{"formula": "PtPd3Mn4", "sg": "I4/mmm", "case": "-3.6% uniaxial strain along [100]", "xc": "hybrid DFT (HSE06)", "calculated energy band gap [eV]": 0.00}
{"formula": "Sr2TeI2", "sg": "P-3m1", "case": "+2% isotropic strain within the (0001) plane", "xc": "HSE06+D3", "calculated energy band gap [eV]": 3.64}
{"formula": "MoMgN2", "sg": "P6_3/mmc", "case": "ε_biax = -4.5% in the (10-10) plane, all other strains zero", "xc": "optB88-vdW", "calculated energy band gap [eV]": 0.82}
{"formula": "Pb3Mg2", "sg": "R-3m", "xc": "hybrid DFT (HSE06)", "calculated energy band gap [eV]": 0.00}
{"formula": "In4NSb3", "sg": "R3m", "xc": "DFT (r2SCAN)", "calculated energy band gap [eV]": 0.00}
{"formula": "ordered Mg0.5Cd0.5O", "sg": "R-3m", "case": "+1% isotropic strain within the (0001) plane", "xc": "hybrid DFT (HSE06)", "calculated energy band gap [eV]": 2.83}
{"formula": "Hf4AsSnN2", "sg": "P-6m2", "case": "in the unit cell of Hf4AuSnN2", "xc": "DFT (PBEsol)", "calculated energy band gap [eV]": 0.00}
{"formula": "Ge2NiCl6", "sg": "P-3", "xc": "DFT (LDA)", "calculated energy band gap [eV]": 0.59}
{"formula": "ordered BaLaCuS2Te0.5Se0.5", "sg": "Amm2", "xc": "PBEsol+D3", "calculated energy band gap [eV]": 1.00}
{"formula": "Al2GaN3", "sg": "I4/mmm", "case": "+1.6% isotropic strain within the (001) plane", "xc": "DFT (LDA)", "calculated energy band gap [eV]": 2.38, "observed": "Al2GaN3 (alloy, P63mc): band gap = 4.87 eV (film, optical transmittance and reflectance)"}
{"formula": "MgAg2SiO4", "sg": "I-42m", "xc": "N12", "calculated energy band gap [eV]": 1.11}
{"formula": "Y2WN4", "sg": "Fddd", "case": "on the lattice of La2WN4", "xc": "hybrid DFT (HSE06)", "calculated energy band gap [eV]": 2.30}